PdPtGeSi in Pm, at 2.5 GPa by DFT-PBEsol -> volume per atom 15 Å3/atom
boron phosphide in No. 194 by PET-OMat-S (machine-learned potential) -> volume per atom 10 Å3/atom; vs measured: BP (F-43m): volume 11.77 Å³/atom (diffraction)
ordered SnSe<sub>1.25</sub>S<sub>0.75</sub> in No. 8, +4.5% axial strain in the [001] direction by PBE+D3(BJ) -> volume per atom 25 Å3/atom
Si<sub>2</sub>Ge in No. 194, under an applied pressure of 15 GPa by SevenNet-0 (machine-learned potential) -> volume per atom 14 Å3/atom
Zn<sub>5</sub>SSe<sub>2</sub>Te<sub>2</sub> in No. 44, -0.8% axial strain in the [100] direction by CHGNet 0.3.0 (machine-learned potential) -> volume per atom 25 Å3/atom
fluorite-type AuGa<sub>2</sub> by DFT-PBEsol -> volume per atom 19 Å3/atom; vs measured: volume 18.57 Å³/atom (diffraction)
yttrium scandium indium nitride YSc<sub>2</sub>In<sub>2</sub>N<sub>5</sub> in No. 160 by MACE-MPA-0 (machine-learned potential) -> volume per atom 13 Å3/atom
Cu3Si in Fm-3m by PET-OMat-S (machine-learned potential) -> volume per atom 12 Å3/atom
Na<sub>2</sub>Mn<sub>5</sub>Si<sub>4</sub>O<sub>14</sub> in No. 1 by PBE+U -> volume per atom 13 Å3/atom
Zn<sub>7</sub>Se<sub>2</sub>Te<sub>5</sub> in No. 160, -1.6% (0001) biaxial strain by DFT-PBE -> volume per atom 27 Å3/atom
CaAu2Si2 in I4/mmm by DFT-PBEsol -> volume per atom 19 Å3/atom; vs measured: volume 18.70 Å³/atom (diffraction)
CrPtO2 in C2/m, +1% biaxial strain in the (010) plane by CHGNet 0.3.0 (machine-learned potential) -> volume per atom 12 Å3/atom
hP12-WB2 in P63/mmc, at 8 GPa by PET-MAD-S 1.6 (machine-learned potential) -> volume per atom 9 Å3/atom; vs measured: WB2 (P63/mmc) at ambient pressure: volume 8.91 Å³/atom (diffraction)
ordered W<sub>0.75</sub>Mo<sub>0.25</sub>S<sub>2</sub> in No. 187 by SevenNet-0+D3(BJ) (machine-learned potential) -> volume per atom 17 Å3/atom
tantalum molybdenum vanadium carbide Ta<sub>3</sub>MoVC<sub>5</sub> in No. 160, +0.5% (11-20) biaxial strain by PET-OMAD-S (machine-learned potential) -> volume per atom 10 Å3/atom
perovskite cadmium hafnate by DFT-PBE -> volume per atom 13 Å3/atom
Ti2SiGeN4O2 in P1, -0.5% biaxial strain in the (001) plane by DFT-PBEsol -> volume per atom 15 Å3/atom
ordered Ge<sub>0.5</sub>Si<sub>2.5</sub>N<sub>4</sub> in No. 6, -2% (010) biaxial strain by DFT-r2SCAN -> volume per atom 10 Å3/atom
scandium gallium oxide ScGaO<sub>3</sub> in No. 161 by PET-OMat-S (machine-learned potential) -> volume per atom 11 Å3/atom
V2O3 in R-3m, +0.8% biaxial strain in the (0001) plane by DFT-PBEsol -> volume per atom 18 Å3/atom; vs measured: unstrained V2O3 (R-3c): volume 9.91 Å³/atom (diffraction)
zincblende mercury selenide by DFT-PBEsol -> volume per atom 29 Å3/atom; vs measured: volume 27.98 Å³/atom (diffraction)
BiTiBaNaO6 in F-43m, No. 216 by DFT-PBE -> volume per atom 14 Å3/atom
LuNbO4 in P-4m2 by DFT-PBEsol -> volume per atom 11 Å3/atom
barium strontium titanium oxide Ba<sub>2</sub>SrTi<sub>3</sub>O<sub>9</sub> in No. 38 by DFT-PBEsol -> volume per atom 12 Å3/atom
PbSi5 in P2/m by DFT-PBE -> volume per atom 23 Å3/atom
Cd<sub>2</sub>Zn<sub>4</sub>S<sub>3</sub>Te<sub>3</sub> in No. 8, +1% (001) biaxial strain by MACE-MPA-0 (machine-learned potential) -> volume per atom 27 Å3/atom
Ta-Ti-W-Mo compound TaTiW<sub>5</sub>Mo in No. 160 by PET-OMat-S (machine-learned potential) -> volume per atom 16 Å3/atom
Al<sub>4</sub>P<sub>2</sub>AsSb in No. 8 by DFT-PBE -> volume per atom 24 Å3/atom
Ni-Au-In compound NiAuIn<sub>2</sub> in No. 12 by DFT-r2SCAN -> volume per atom 20 Å3/atom
YGe2NbO8 in I-4, +1% uniaxial strain along [100] by SevenNet-l3i5 (machine-learned potential) -> volume per atom 11 Å3/atom
ordered Mg<sub>0.75</sub>Zn<sub>0.25</sub>O in No. 44, -1% axial strain in the [100] direction by rigid-ion Morse (force field) -> volume per atom 11 Å3/atom
PbZnSe2 in P3m1 by DFT-PBE -> volume per atom 31 Å3/atom